Calculated properties

trigonal SrPbTeO$_6$ (P312, trigonal) by PBEsol -> calculated smallest direct gap 1.948 eV
tetragonal ordered Mg$_{0.5}$Zn$_{0.5}$O (I4$_1$/amd, tetragonal), under biaxial strain of -2.25% in the (001) plane by evGW@r²SCAN -> calculated smallest direct gap 6.027 eV; vs measured: Mg0.5Zn0.5O (alloy, P63mc): band gap 4.5 eV (film)
ZnGeO$_3$ ilmenite, under biaxial strain of +1.2% in the (0001) plane by HSE06 -> calculated smallest direct gap 4.423 eV
B4PAsSb2 (R3m) by HSE06 -> calculated smallest direct gap 2.003 eV
tetragonal ordered Mg$_{0.75}$Cd$_{0.25}$S (P$\bar{4}$m2, tetragonal) by PBEsol+SOC -> calculated smallest direct gap 2.491 eV
tetragonal Ba$_4$PbTeSe$_4$ (I4/m, tetragonal) by HSE06 -> calculated smallest direct gap 2.416 eV
tetragonal ordered PbS$_{0.4}$Se$_{0.6}$ (I4/mmm, tetragonal), +3% equibiaxial strain in (001), other strain components zero by DSH+SOC -> calculated smallest direct gap 0.378 eV
monoclinic Sn$_3$O$_4$ (P2$_1$/c, monoclinic), uniaxial strain ε = +2% along [001] by HSE12s -> calculated smallest direct gap 2.711 eV
triclinic ScAsS$_2$ (P1, triclinic) by r²SCAN -> calculated smallest direct gap 1.520 eV
In5P4As (I-4m2) by mTASK -> calculated smallest direct gap 1.555 eV
rhombohedral Na$_2$LaTlI$_6$ (R3, rhombohedral), at 3 gigapascals by TASK -> calculated smallest direct gap 3.548 eV
monoclinic MgTiO$_3$ (C2/m, monoclinic), in the unit cell of MgSiO$_3$ by HSE06 -> calculated smallest direct gap 5.585 eV; vs measured: unstrained MgTiO3 (geikielite, R-3): band gap 3.7 eV
trigonal Cd$_2$HgZn$_3$S$_6$ (P3m1, trigonal) by r²SCAN+SOC -> calculated smallest direct gap 1.274 eV
orthorhombic Ga$_3$NP$_2$ (C222, orthorhombic), in the unit cell of Al$_3$NP$_2$ by PBEsol (remark: doubtful: the gap is so narrow that the bands may be crossed or inverted) -> calculated smallest direct gap 0.142 eV
T-YNbO$_4$, under biaxial strain of +0.8% in the (001) plane by PBE0 -> calculated smallest direct gap 6.361 eV; vs measured: unstrained YNbO4 (C2/c): optical gap 4.1 eV (absorbance spectrum)
zabuyelite (Li$_2$CO$_3$) by PBEsol -> calculated smallest direct gap 5.207 eV; vs measured: optical gap 7.5 eV (roughly, between 7.1 and 7.6 eV by the onset's assumed shape, at 295 K, by reflection electron energy loss spectroscopy)
Cs5CuSb2 (R-3m) by LDA -> calculated smallest direct gap 1.017 eV
trigonal ordered ZnS$_{0.8}$Te$_{0.2}$ (P3m1, trigonal) by HSE06 -> calculated smallest direct gap 1.109 eV
monoclinic HfO$_2$ (P2$_1$/c, monoclinic) by PBE0 -> calculated smallest direct gap 6.527 eV; vs measured: smallest direct gap 5.61 eV (monoclinic, powder, 300 K, diffuse reflectance)
tetragonal Pb$_3$Sn$_2$SeTe$_4$ (I4mm, tetragonal), uniaxial strain ε = +2.4% along [100] by r²SCAN+rVV10 (remark: doubtful: the gap is so narrow that the bands may be crossed or inverted) -> calculated smallest direct gap 0.285 eV
wurtzite ZnS (P6$_3$mc, hexagonal), uniaxial strain ε = +1.2% along [11$\bar{2}$0] by M06-SX -> calculated smallest direct gap 3.535 eV; vs measured: unstrained ZnS (2H, P63mc): band gap 3.91 eV (2 K, gap at Gamma)
Ruddlesden-Popper Ba$_2$ZrO$_4$, under biaxial strain of -1.5% in the (001) plane by HSE06 -> calculated smallest direct gap 4.949 eV, energy relative to the unstrained cell 5.846 meV/atom, mean in-plane stress, positive in tension -3.835 GPa
trigonal ordered Mg$_{0.5}$Zn$_{0.5}$Se (P3m1, trigonal), uniaxial strain ε = -2% along [0001] by HSE06 -> calculated smallest direct gap 2.724 eV
trigonal ordered Cd$_{0.5}$Zn$_{0.5}$S$_{0.75}$Te$_{0.25}$ (P3m1, trigonal) by PBE0 -> calculated smallest direct gap 1.058 eV